First-principles data

Q: What does HSE06 give for tetragonal SnHgK$_{2}$Se$_{4}$ in #121?
A: The calculated band gap is 2.44 eV.
As measured, SnHgK2Se4 (tetragonal) has a band gap of 2.01 eV.

Task: estimate the r²SCAN result for orthorhombic PbBaGeO$_{4}$ in #19.
Answer: calculated band gap 3.95 eV

Q: What does r2SCAN+U give for monoclinic VMgSiO$_{5}$ in #9?
A: The calculated band gap is 1.34 eV.

Task: estimate the r2SCAN+rVV10 result for monoclinic UScK$_{2}$Se$_{4}$ in #10.
Answer: calculated band gap 0.00 eV

Q: What does HSE06 give for alpha-germanium monoselenide in #62?
A: The calculated band gap is 1.36 eV.
In experiments on GeSe (Pnma), the band gap is 1.13 eV (single crystal, room-temperature absorption).

Task: estimate the HSE06 result for tetragonal MnCuCs$_{2}$Cl$_{6}$ in #129.
Answer: calculated band gap 1.65 eV

Q: What does HSE06 give for orthorhombic RbP$_{5}$ in #26?
A: The calculated band gap is 2.05 eV.

Q: What does r²SCAN give for Y4MgGa3 in P4/mmm?
A: The calculated band gap is 0.00 eV.